LDA predicts that cubic LiAlGe [F$\bar{4}$3m] has a calculated band gap of 0.0 eV.
HSE06 predicts that tetragonal LaPdGa$_2$Al$_4$ [P4/mmm] has a calculated band gap of 0.0 eV.
r2SCANh gives orthorhombic ordered In$_{0.8}$Al$_{0.2}$P$_{0.8}$As$_{0.2}$ [Imm2] (under biaxial strain of +1.5% in the (010) plane) a calculated band gap of 1.6 eV.
HSE06 gives triclinic CuBiW$_2$O$_8$ [P1] (under biaxial strain of -1% in the (001) plane) a calculated band gap of 2.3 eV. Experimentally, unstrained CuBiW2O8 (P1) has a band gap of 1.97 eV (powder, band-edge photoluminescence).
SCAN gives tetragonal K$_2$AlH$_5$ [P4/mmm] a calculated band gap of 2.7 eV.
HSE06 predicts that half-Heusler HfCoBi has a calculated band gap of 1.2 eV.
M05 predicts that monoclinic Mg$_2$ZrO$_4$ [C2/m] has a calculated band gap of 6.7 eV.
DD-r2SCANH gives monoclinic SrZn$_2$F$_6$ [C2/m] a calculated band gap of 10.6 eV.